[PBE] ordered In0.5Al0.5N (#31), 4.5 GPa: volume = 12.7 Å³/atom
[PBE] CaGa4O7 (C2/c), -2% uniaxial strain along [001]: volume = 14.0 Å³/atom; vs lab value: unstrained CaGa4O7 (C2/c): volume = 13.36 Å³/atom (diffraction)
[r2SCAN] MoSi2-type TaNi2, 9 GPa: volume = 12.5 Å³/atom; vs lab value: TaNi2 (I4/mmm) at ambient pressure: volume = 13.11 Å³/atom (diffraction)
[rev-vdW-DF2] Ga2SbB3As6 (P3m1): volume = 17.7 Å³/atom
[PET-OMAD-S (machine-learned potential)] Mo6BC3 (#38): volume = 10.9 Å³/atom
[PBEsol] Hf2ZrCN (#160), under biaxial strain of -1.5% in the (0001) plane: volume = 14.1 Å³/atom
[r²SCAN+rVV10] brucite MgH2O2: volume = 7.7 Å³/atom; vs lab value: volume = 8.20 Å³/atom (diffraction)
[r2SCAN] rock salt tantalum(IV) carbide, 10 GPa: volume = 10.8 Å³/atom; vs lab value: TaC (Fm-3m) at ambient pressure: volume = 11.04 Å³/atom (diffraction)
[PBEsol] HfSn3O8 (#42), 3 GPa: volume = 28.3 Å³/atom
[PBEsol] ordered Cd0.6Hg0.4Se (#119), under biaxial strain of -3.6% in the (110) plane: volume = 27.9 Å³/atom
[PBEsol] SnSb2O6 (#146), ordered R3 structure with 80% unlike-atom pairs: volume = 15.0 Å³/atom
[SevenNet-l3i5+D3(BJ) (machine-learned potential)] ScLuO3 (#156), under biaxial strain of +2.4% in the (0001) plane: volume = 11.9 Å³/atom
[RPBE] chalcopyrite CuInSe2 (I-42d): volume = 27.5 Å³/atom; vs lab value: volume = 24.30 Å³/atom (293 K, diffraction)
[PBEsol] Pb6SiO8 (#186): volume = 19.7 Å³/atom
[GFN1-xTB (tight binding)] ordered Ge0.875Sn0.125 (#156): volume = 25.2 Å³/atom
[PBEsol] GaScO3 (#8): volume = 11.2 Å³/atom
[PBE+D3(BJ)] hexagonal lanthanum sesquioxide (#164): volume = 16.3 Å³/atom; vs lab value: La2O3 (Ia-3): volume = 18.62 Å³/atom (diffraction)
[r²SCAN+rVV10] ScZnInO4 (R3m), -1.6% uniaxial strain along [11-20]: volume = 12.4 Å³/atom
[MACE-MPA-0 (machine-learned potential)] Zn3Cd3STe5 (#47): volume = 25.4 Å³/atom
[PET-OMat-S (machine-learned potential)] ordered YGa0.5Al0.5N2 (#156), 3 GPa: volume = 14.5 Å³/atom
[CHGNet 0.3.0 (machine-learned potential)] ScLaBiFeO6 (#146): volume = 13.3 Å³/atom
[MACE-MPA-0 (machine-learned potential)] ScSr2TaO6 (#25): volume = 13.8 Å³/atom
[BLYP] ordered Hf0.5Zr0.5N (#123), [110] axis strained uniaxially by -1%: volume = 12.3 Å³/atom
[r2SCAN] ordered Ge0.375Si0.625 (#35), [010] axis strained uniaxially by -0.8%: volume = 20.9 Å³/atom
[PBE] Pb3Ge2Se5 (#166), 0.5 GPa: volume = 26.8 Å³/atom
[PET-OMat-S (machine-learned potential)] KLiVF6 (#216): volume = 14.2 Å³/atom
[rigid-ion Morse (force field)] ordered Ba0.5Sr0.5TiO3 (#123), 3 GPa: volume = 12.2 Å³/atom
[PET-OMat-S (machine-learned potential)] Hf2CoNi2Si4 (#44), 3 GPa: volume = 15.1 Å³/atom
[PBE] ordered AlP0.5As0.5 (#156): volume = 22.2 Å³/atom
[PET-OMat-S (machine-learned potential)] La2Au4CdGe (R-3m), +1.6% biaxial strain in the (10-10) plane: volume = 23.8 Å³/atom
[rSCAN] 4H-Ge (P63/mmc): volume = 23.0 Å³/atom; vs lab value: Ge (Fd-3m): volume = 22.63 Å³/atom (298 K, diffraction)
[LDA] chalcopyrite silver gallium disulfide (#122), under biaxial strain of +1% in the (001) plane: volume = 20.6 Å³/atom; vs lab value: unstrained AgGaS2 (I-42d): volume = 21.30 Å³/atom (diffraction)